Simulation summary

Formula & Space group & Theory & Result & experiment \\
\hline
rhombohedral dichromium triselenide & No. 148 & DFT-r2SCAN & magnetisation 0.68 T; spin polarisation at Fermi level 100 % & - \\
orthorhombic ordered Sc₇Hf₀.₅Ti₀.₅ & No. 38 & DFT-r2SCAN & magnetisation 0.22 T; spin polarisation at Fermi level -6 % & - \\
C26H32Cl2N4NiO2 & P-1 & r2SCAN+rVV10 & magnetisation 0.039 T & - \\
orthorhombic V₆MnGa & No. 38 & DFT-r2SCAN & magnetisation 0.005 T; spin polarisation at Fermi level 6 % & - \\
monoclinic La₄RuSn & No. 15 & DFT-r2SCAN & magnetisation 0.038 T; spin polarisation at Fermi level -19 % & - \\
NiCuAu4 & C2/m & DFT-r2SCAN & magnetisation 0.073 T; spin polarisation at Fermi level -23 % & - \\
orthorhombic Hf₃RuIr₂ & No. 65 & DFT-r2SCAN & magnetisation 0.057 T; spin polarisation at Fermi level 15 % & - \\
Rb4PaU3Te8 & R-3m & r2SCAN+rVV10 & magnetisation 0.21 T; spin polarisation at Fermi level 100 % & - \\
trigonal Ba₃YZr₂O₉ & No. 164 & DFT-r2SCAN & magnetisation 0.050 T; spin polarisation at Fermi level -92 % & - \\
KNpSn2Cl8 & P-1 & r2SCAN+U & magnetisation 0.12 T & - \\
rhombohedral SrMo(BO₃)₂ & No. 148 & r2SCAN+U & magnetisation 0.20 T & - \\
V2WMn3 & P4/mmm & DFT-r2SCAN & magnetisation 0.30 T; spin polarisation at Fermi level 41 % & - \\
orthorhombic NaSrCd₂F₈ & No. 47 & DFT-r2SCAN & magnetisation 0.071 T; spin polarisation at Fermi level -100 % & - \\
orthorhombic ZrTaCo₂ & No. 38 & DFT-r2SCAN & magnetisation 0.018 T; spin polarisation at Fermi level -18 % & - \\
rhombohedral Cs₂RbPu₃F₁₂ & No. 166 & r2SCAN+U & magnetisation 0.40 T & - \\
Mn2ZnC & R-3m & DFT-r2SCAN & magnetisation 1.28 T; spin polarisation at Fermi level -38 % & - \\
trigonal Cs₃U₂NpSe₉ & No. 164 & r2SCAN+rVV10 & magnetisation 0.098 T; spin polarisation at Fermi level 44 % & - \\
monoclinic Pd₈Pt₂Zn & No. 12 & DFT-r2SCAN & magnetisation 0.084 T; spin polarisation at Fermi level -15 % & - \\
rhombohedral LaAg₆F₁₂ & No. 148 & DFT-r2SCAN & magnetisation 0.12 T & - \\
half-Heusler NbCoSb & - & DFT-r2SCAN & magnetisation 0.22 T; spin polarisation at Fermi level 92 % & - \\
YZrAs & P4/nmm & DFT-r2SCAN & magnetisation 0.098 T; spin polarisation at Fermi level -22 % & - \\
orthorhombic MnCoGe & No. 46 & DFT-r2SCAN & magnetisation 1.31 T; spin polarisation at Fermi level -4 % & MnCoGe (orthorhombic TiNiSi-type, Pnma): saturation moment per atom = 1.287 μB (literature measurement) \\
triclinic Li₃Cr₂(CO₃)₂(PO₄)₂ & No. 1 & r2SCAN+U & magnetisation 0.23 T & - \\
rhombohedral Ni₃Fe₂Sb(PO₄)₆ & No. 146 & r2SCAN+U & magnetisation 0.14 T; spin polarisation at Fermi level 100 % & - \\